Computed values

AM05 run on NiCoFe₂ (P4/mmm, tetragonal) (remark: doubtful: it includes the strain energy of another functional's geometry) finished: formation energy = 0.0 eV/atom
MACE-MPA-0+D3(BJ) (machine-learned potential) run on LiNO3 (R-3c) finished: formation energy = -1.2 eV/atom [observed: formation enthalpy -482.33 kJ/mol (298 K)]
MACE-MPA-0 (machine-learned potential) run on CuPtHf₂ (P4/mmm, tetragonal) finished: formation energy = -0.6 eV/atom
DFT-PBEsol run on lautite (CuAsS) (Pnma) finished: formation energy = -0.2 eV/atom [observed: formation enthalpy -64.3 kJ/mol (at 298 K, by electromotive force measurements)]
DFT-PBEsol run on Zn3CdS3Se (Cm) finished: formation energy = -0.7 eV/atom
MACE-MPA-0+D3(BJ) (machine-learned potential) run on ZnMgO₂ (R3̄m, rhombohedral) finished: formation energy = -2.2 eV/atom
PET-MAD-S 1.6+D3(BJ) (machine-learned potential) run on 4H-SnS2 (P63mc), sheet, 1 layer finished: formation energy = -0.5 eV/atom
rVV10 run on MoWS₂Te₂ (Cm, monoclinic) finished: formation energy = -0.5 eV/atom